Simulation summary

Formula & Symmetry & experiment & Theory & Remark & Result \\
\hline
Ba$_{2}$CuAu & Pmc2$_{1}$ & - & r2SCAN & metallic, and in good metals electrons carry most of the heat & electronic thermal conductivity κ$_{e}$ at 300 K estimated using the Wiedemann-Franz law 11 W m⁻¹ K⁻¹; ratio of bulk to shear moduli (K/G) 2.15; longitudinal sound velocity 2.50 km/s; shear-wave speed c$_{s}$ 1.34 km/s; average speed of sound 1.50 km/s; θ$_{D}$ 139 K; theoretical minimum κ$_{L}$ 0.28 W m⁻¹ K⁻¹ \\
Ti3Nb3Ir2 & R32 & - & r2SCAN & metallic, and in good metals electrons carry most of the heat & electronic thermal conductivity κ$_{e}$ at 300 K estimated using the Wiedemann-Franz law 22 W m⁻¹ K⁻¹; ratio of bulk to shear moduli (K/G) 2.51; longitudinal sound velocity 5.57 km/s; shear-wave speed c$_{s}$ 2.84 km/s; average speed of sound 3.18 km/s; θ$_{D}$ 374 K; theoretical minimum κ$_{L}$ 0.98 W m⁻¹ K⁻¹ \\
TmPd2In & Fm-3m & - & r2SCAN & metallic, and in good metals electrons carry most of the heat & electronic thermal conductivity κ$_{e}$ at 300 K estimated using the Wiedemann-Franz law 43 W m⁻¹ K⁻¹; ratio of bulk to shear moduli (K/G) 3.03; longitudinal sound velocity 3.97 km/s; shear-wave speed c$_{s}$ 1.90 km/s; average speed of sound 2.14 km/s; θ$_{D}$ 240 K; theoretical minimum κ$_{L}$ 0.62 W m⁻¹ K⁻¹ \\
Ti4GeSi7 & P-1 & - & r2SCAN & metallic, and in good metals electrons carry most of the heat & κ$_{e}$ at 300 K (Wiedemann–Franz, PBEsol) 39 W m⁻¹ K⁻¹; ratio of bulk to shear moduli (K/G) 1.20; longitudinal sound velocity 7.95 km/s; shear-wave speed c$_{s}$ 5.00 km/s; average speed of sound 5.50 km/s; θ$_{D}$ 673 K; theoretical minimum κ$_{L}$ 1.7 W m⁻¹ K⁻¹ \\
Fe5Co3 & P4/mmm & - & r2SCAN & metallic, and in good metals electrons carry most of the heat & κ$_{e}$ at 300 K (Wiedemann–Franz, PBEsol) 290 W m⁻¹ K⁻¹; ratio of bulk to shear moduli (K/G) 1.78; longitudinal sound velocity 6.52 km/s; shear-wave speed c$_{s}$ 3.70 km/s; average speed of sound 4.11 km/s; θ$_{D}$ 543 K; theoretical minimum κ$_{L}$ 1.5 W m⁻¹ K⁻¹ \\
YCoGa$_{5}$ & P4/mmm & Debye temperature 407 K (HoCoGa5-type tetragonal, calorimetric, low-temperature heat capacity) & r2SCAN & metallic, and in good metals electrons carry most of the heat & electronic thermal conductivity κ$_{e}$ at 300 K estimated using the Wiedemann-Franz law 50 W m⁻¹ K⁻¹; ratio of bulk to shear moduli (K/G) 1.57; longitudinal sound velocity 5.06 km/s; shear-wave speed c$_{s}$ 2.97 km/s; average speed of sound 3.29 km/s; θ$_{D}$ 382 K; theoretical minimum κ$_{L}$ 0.93 W m⁻¹ K⁻¹ \\
LaRu$_{2}$GeN & Cmcm & - & r2SCAN & metallic, and in good metals electrons carry most of the heat & electronic thermal conductivity κ$_{e}$ at 300 K estimated using the Wiedemann-Franz law 20 W m⁻¹ K⁻¹; ratio of bulk to shear moduli (K/G) 2.45; longitudinal sound velocity 5.52 km/s; shear-wave speed c$_{s}$ 2.84 km/s; average speed of sound 3.18 km/s; θ$_{D}$ 373 K; theoretical minimum κ$_{L}$ 0.97 W m⁻¹ K⁻¹ \\
MnP-type zirconium monotelluride & - & - & r2SCAN & metallic, and in good metals electrons carry most of the heat & electronic thermal conductivity κ$_{e}$ at 300 K estimated using the Wiedemann-Franz law 9.1 W m⁻¹ K⁻¹; ratio of bulk to shear moduli (K/G) 1.84; longitudinal sound velocity 4.63 km/s; shear-wave speed c$_{s}$ 2.60 km/s; average speed of sound 2.89 km/s; θ$_{D}$ 295 K; theoretical minimum κ$_{L}$ 0.64 W m⁻¹ K⁻¹ \\
ScZrPd$_{4}$Ga$_{2}$ & P$\bar{6}$m2 & - & r2SCAN & metallic, and in good metals electrons carry most of the heat & electronic thermal conductivity κ$_{e}$ at 300 K estimated using the Wiedemann-Franz law 22 W m⁻¹ K⁻¹; ratio of bulk to shear moduli (K/G) 3.43; longitudinal sound velocity 4.86 km/s; shear-wave speed c$_{s}$ 2.23 km/s; average speed of sound 2.51 km/s; θ$_{D}$ 290 K; theoretical minimum κ$_{L}$ 0.78 W m⁻¹ K⁻¹ \\
Rh$_{3}$In & I4/mmm & - & r2SCAN & metallic, and in good metals electrons carry most of the heat & electronic thermal conductivity κ$_{e}$ at 300 K estimated using the Wiedemann-Franz law 15 W m⁻¹ K⁻¹; ratio of bulk to shear moduli (K/G) 2.49; longitudinal sound velocity 5.33 km/s; shear-wave speed c$_{s}$ 2.73 km/s; average speed of sound 3.05 km/s; θ$_{D}$ 368 K; theoretical minimum κ$_{L}$ 0.98 W m⁻¹ K⁻¹ \\
Ti4AuSiN2 & P-6m2 & - & r2SCAN & metallic, and in good metals electrons carry most of the heat & electronic thermal conductivity κ$_{e}$ at 300 K estimated using the Wiedemann-Franz law 22 W m⁻¹ K⁻¹; ratio of bulk to shear moduli (K/G) 2.04; longitudinal sound velocity 6.64 km/s; shear-wave speed c$_{s}$ 3.62 km/s; average speed of sound 4.03 km/s; θ$_{D}$ 513 K; theoretical minimum κ$_{L}$ 1.4 W m⁻¹ K⁻¹ \\
orthorhombic Y$_{3}$Ge$_{5}$ & - & - & r2SCAN & metallic, and in good metals electrons carry most of the heat & electronic thermal conductivity κ$_{e}$ at 300 K estimated using the Wiedemann-Franz law 6.0 W m⁻¹ K⁻¹; ratio of bulk to shear moduli (K/G) 1.69; longitudinal sound velocity 4.81 km/s; shear-wave speed c$_{s}$ 2.76 km/s; average speed of sound 3.07 km/s; θ$_{D}$ 329 K; theoretical minimum κ$_{L}$ 0.74 W m⁻¹ K⁻¹ \\